Computed values

Formula & Space group & Method & Volume [Å³/atom] & measured \\
\hline
rhombohedral AlSSi & R-3m, #166 & r2SCAN+rVV10 & 21.4 & - \\
rhombohedral ordered Sr0.5Ca0.5Te & R-3m, #166 & r2SCAN & 35.0 & - \\
orthorhombic IrSiY & Pnma, #62 & r2SCAN & 17.9 & - \\
hexagonal InMo3Te3 & P63/m, #176 & r2SCAN+rVV10 & 25.4 & - \\
RbScS2 & R-3m & r2SCAN & 24.4 & volume 23.98 Å³/atom (293 K, diffraction) \\
Ti2InN & P63/mmc & r2SCAN & 14.3 & - \\
hexagonal Fe3SiZr2 & P63/mmc, #194 & r2SCAN & 14.6 & - \\
monoclinic CoCrLiO4 & C2/c, #15 & r2SCAN+U & 9.4 & - \\